## ThS [Fm-3m]
PBE0 results
energy of formation: -2.01 eV/atom
expt.: formation enthalpy -94.5 kcal/mol (single crystal, 298 K)

## Hf₃Ge₂ [P4/mbm, No. 127]
r²SCANh results
energy of formation: -0.79 eV/atom

## Zn2Te3O8 [C2/c]
r²SCAN, corrected for spin-orbit coupling results
energy of formation: -1.27 eV/atom
expt.: formation enthalpy -1722 kJ/mol (powder, 298.15 K, acid-solution calorimetry in 5 N HCl)

## indium antimonide-I
optB86b-vdW results
energy of formation: -0.07 eV/atom
expt.: formation enthalpy -30.5 kJ/mol (298.15 K)